Calculated properties

r2SCAN+rVV10 predicts that SrZnBi2 (Cmcm) has a volume of 28.9 Å³ per atom. DFT-r2SCAN predicts that the tantalum molybdenum gallium carbide TaMo3Ga2C2 (P3m1) has a volume of 13.5 Å³ per atom. DFT-r2SCAN gives intermetallic LiTaNb2 (Cmmm) a volume of 18.2 Å³ per atom. DFT-r2SCAN predicts that intermetallic SrPdIn2 (Cmcm) has a volume of 24.7 Å³ per atom. r2SCAN+rVV10 predicts that CsAg(NO3)2 (C2/m) has a volume of 14.9 Å³ per atom. DFT-r2SCAN gives Li2SnSiS4 (I-42m) a volume of 19.9 Å³ per atom. DFT-HSE06 gives the barium zinc oxide BaZn2O3 (Cmc2_1) a volume of 15.0 Å³ per atom. DFT-r2SCAN predicts that orthorhombic perovskite lanthanum gallate has a volume of 11.9 Å³ per atom. In experiments on LaGaO3 (Pnma), the volume is 11.78 Å³/atom (diffraction). DFT-r2SCAN predicts that intermetallic NbSn2 (P6_222) has a volume of 20.8 Å³ per atom. Experimentally, NbSn2 (Fddd) has a volume of 22.19 Å³/atom (diffraction). DFT-r2SCAN predicts that GeSi7 (R-3m) has a volume of 20.4 Å³ per atom. r2SCAN+U predicts that SrMnSeO6 (P312) has a volume of 12.6 Å³ per atom. DFT-r2SCAN predicts that the lanthanum titanium niobium oxide LaTiNbO6 (P312) has a volume of 13.5 Å³ per atom. r2SCAN+rVV10 gives Ti4Ni2As3 (P21/m) a volume of 14.3 Å³ per atom. r2SCAN+rVV10 gives strontium polonide (Fm-3m) a volume of 39.5 Å³ per atom. Measurements on it find a volume of 39.23 Å³/atom (diffraction). DFT-r2SCAN predicts that MnHf8Te6 (Pmmn) has a volume of 25.2 Å³ per atom. r2SCAN+rVV10 gives K8As2Te (R-3m) a volume of 38.7 Å³ per atom. r2SCAN+rVV10 predicts that Ag2CdSiSe2S2 (C2) has a volume of 23.4 Å³ per atom. DFT-r2SCAN gives Ba2S3 (I41md) a volume of 29.2 Å³ per atom. HSE06+D3 gives monoclinic lanthanum vanadate a volume of 13.5 Å³ per atom. As measured, it has a volume of 13.90 Å³/atom (293 K, diffraction). r2SCAN+rVV10 predicts that the niobium nickel telluride NbNi2Te3 (P2_1/m) has a volume of 22.8 Å³ per atom. r2SCAN+U gives the magnesium manganese fluoride MgMnF5 (C2/c) a volume of 12.1 Å³ per atom. r2SCAN+U predicts that manganese ferrite (Imma) has a volume of 11.0 Å³ per atom. In the lab, MnFe2O4 (Fd-3m) shows a volume of 10.96 Å³/atom (diffraction). DFT (LDA) gives the yttrium ruthenium germanide Y2RuGe2 (C2/m) a volume of 19.6 Å³ per atom. DFT-r2SCAN predicts that the yttrium gallium oxide Y3GaO (Cmcm) has a volume of 21.1 Å³ per atom.